Simulation summary

La5Ge3 (space group P63/mcm, no. 193) was studied in r²SCAN, where its magnetic moment per atom equals 0.17 μ_B/atom.

Within r2SCANh, chromium monoboride (space group Cmcm, no. 63) is found to have a spin moment at the Cr site of 1.07 μ_B.

Zn3As2 (space group P42/nmc) (on the r2SCAN structure) was studied in r2SCAN0, where its computed smallest direct gap equals 1.48 eV. Experimentally, Zn3As2 (I41/acd) has a band gap of 1.0 eV.

Within G0W0 from r2SCAN, sillenite TiBi12O20 (at the r2SCAN geometry) is found to have a computed smallest direct gap of 4.13 eV.

CoF2 (space group P42/mnm) was studied in BEEF-vdW, where its bulk modulus B_0 equals 93 GPa. In the lab, it shows a bulk modulus of 102 GPa.

In6S7 (space group P21/m) was studied in r2SCANh, where its computed smallest direct gap equals 0.92 eV. In the lab, it shows a band gap of 0.64 eV (single crystal, electrical conductivity and Hall coefficient against temperature).

manganese bismuth telluride (space group R-3m, no. 166) was studied in rVV10 (remark: in its own antiferromagnetic order), where its magnetic moment per atom equals 0.00 μ_B/atom.

Within GGA-PBEsol, tetragonal potassium hyperoxide is found to have a magnetic moment per atom of 0.33 μ_B/atom.

Within PBE0, strontium gallate (space group P21/c, no. 14) is found to have a volume of 14.5 Å3/atom. As measured, SrGa2O4 (P21/c) has a volume of 14.42 Å³/atom (diffraction).

Within r²SCAN, NaClO3 (space group P213) is found to have a bulk modulus B_0 of 30 GPa. As measured, it has a bulk modulus of 25.6 GPa (single crystal, 298 K, from single-crystal elastic constants).

thallium lead triiodide (space group Cmcm, no. 63) was studied in revPBE+D3 (remark: D3 may have made this false), where its unit cell dimension a equals 4.656 Å, its lattice parameter b equals 14.986 Å and its lattice parameter c equals 12.130 Å. In experiments on it, a = 4.625, b = 14.885, c = 11.857 Å (diffraction, on the paper's own axes).

Within r2SCAN0, beta-brass (CuZn) (space group Pm-3m) is found to have a unit cell dimension a of 2.931 Å. Measurements on it find a = 2.94 Å (β', B2, phase below 450 °C).

ThOS (space group P4/nmm) was studied in HSE06, corrected for spin-orbit coupling, where its computed band-gap energy equals 1.85 eV. In the lab, ThOS (P4/nmm) shows a band gap of 2.22 eV (single crystal, single-crystal optical absorption).

half-Heusler BiPdEr was studied in RPBE, where its volume equals 25.7 Å3/atom.

GaGd4SbS9 (space group Aea2, no. 41) (at the r2SCAN geometry) was studied in PBE0, where its computed band-gap energy equals 3.80 eV. Experiment gives it a band gap of 2.41 eV (orthorhombic).

Within BEEF-vdW, Cr2Ca3Si3O12 (space group Ia-3d, no. 230) is found to have a computed band-gap energy of 2.36 eV.

Bi3CsSe5 (space group Pnma, no. 62) was studied in vdW-DF3-opt2, where its volume equals 32.4 Å3/atom. Experiment gives it a volume of 32.86 Å³/atom (293 K, diffraction).

Within PBE+D3, orthorhombic perovskite scandium orthoaluminate is found to have a unit cell dimension a of 5.232 Å, a lattice parameter b of 7.229 Å and a lattice parameter c of 4.933 Å. Experimentally, it has a = 5.231, b = 7.2, c = 4.936 Å (293 K, diffraction, on the paper's own axes).

Within vdW-DF2, α-caesium chloride is found to have a longitudinal sound velocity of 2.91 km s⁻¹, a shear sound velocity of 1.62 km s⁻¹ and a Θ_D of 160 K. Measurements on CsCl (Pm-3m) find a longitudinal speed of sound of 2.82 km/s (CsCl type, 286 K, Hill average from single-crystal constants, ultrasonic pulse), a transverse speed of sound of 1.594 km/s (CsCl type, 286 K, Hill average from single-crystal constants, ultrasonic pulse) and a Debye temperature of 174 K (CsCl structure, 0 K, calorimetric, low-temperature limit, low-temperature specific heat).

CrSi (space group P213) was studied in r2SCANh, where its unit cell dimension a equals 4.639 Å. Experiment gives it a = 4.629 Å (cubic B20, X-ray diffraction).

Within revPBE+D3, 2H-WSe2 (space group P63/mmc) (remark: the highest of several in any direction) is found to have a ν_LO(Γ) of 307 cm-1.

RhCeAs (space group Pnma, no. 62) was studied in r2SCAN, at 300 K with vibrations, where its volume equals 20.6 Å3/atom. When RhCeAs (Pnma) is measured, the volume is 19.92 Å³/atom (diffraction).

Within LAK, B1 rubidium iodide is found to have a bulk modulus B_0 of 14 GPa. Measurements on RbI (Fm-3m) find a bulk modulus of 10.6 GPa (300 K).

Within vdW-DF-cx, rock salt lithium iodide is found to have a unit cell dimension a of 5.942 Å. Measurements on LiI (Fm-3m) find a = 6 Å (rock salt, X-ray diffraction).